Cs2SeI4 in I4/mmm, (001) biaxial strain, ε = +1.5% by LDA -> theoretical band gap 1.36 eV
TiMoPtAl5 in Pmm2 by PET-OMat-S (machine-learned potential) (remark: without LO-TO splitting) -> highest zone-center phonon frequency 380 cm⁻¹
W2IrNi in P4/mmm, lattice fixed to that of W2IrRh by HSE -> theoretical band gap 0.00 eV
B2 iron monoaluminide by GGA-PBEsol -> volume 11.5 Å³ per atom [experiment: volume = 12.32 Å³/atom (diffraction)]
Ti4Co3Cu in Pmmm by r²SCAN (remark: doubtful) -> net magnetic moment 0.22 μB per atom
In3AsS2Se4 in Cm, on the lattice of Sb3AsS2Se4 by HSEsol -> theoretical smallest direct gap 1.198 eV
CsScCdCl6 in P312 by PET-MAD-S 1.6 (machine-learned potential) -> elastic constant C44 8.19 GPa, Poisson's ratio (Hill average) 0.315, longitudinal speed of sound in a polycrystal 3.161 km/s, transverse speed of sound in a polycrystal 1.642 km/s, elastic Debye temperature 170.1 K
Ca6InGaO2 in Fm-3m by r²SCAN -> volume 22.3 Å³ per atom
MnHfH6 in R-3m by WC (remark: doubtful: it includes the strain energy of another functional's geometry) -> formation energy -0.18 eV per atom
cubic antiperovskite Mg3NSb by HSE -> theoretical band gap 1.39 eV [experiment: Mg3NSb (Pm-3m): smallest direct gap = 1.3 eV (film, 295 K, optical absorption onset)]
Ag2Pd2AuSn in P1 by MS-B86bl -> volume 16.8 Å³ per atom
LiTl2AlCl6 in Fm-3m by GGA-PBEsol -> mean electronic relative permittivity 4.045, long-wavelength refractive index (mean over directions) 2.011, birefringence (extraordinary less ordinary index) 0.000, lowest optical phonon at the zone centre (negative if imaginary) -26.00 cm⁻¹